Simulation summary

With LDA, we obtain for C6H12N2O8 (P-1) (remark: doubtful: it includes the strain energy of another functional's geometry) a ΔH_f of -0.96 eV atom⁻¹.
Calculations on MnFeSi2 (P4/mmm) with PBEsol yield a lattice parameter a of 3.891 Å, a length of lattice vector c of 2.743 Å, a crystallographic density D_x of 6.673 g/cm3 and an average nearest-neighbor distance of 2.381 Å.
Calculations on CaC2 (P-1) (started as P-1 (form 2)) with PBEsol yield a mean atomic volume of 15.8 Å³/atom. In experiments on CaC2 (Pn-3m), the volume is 15.68 Å³/atom (diffraction).
Calculations on Au3TeSe3Br (R3m) with PET-OMat-S (machine-learned potential) yield a G_H of 7.92 GPa, a Young's modulus (Voigt–Reuss–Hill average) of 20.36 GPa, a single-crystal elastic constant C11 of 63.37 GPa, a single-crystal elastic constant C12 of 26.46 GPa, a single-crystal elastic constant C13 of 9.07 GPa and a single-crystal elastic constant C33 of 6.88 GPa.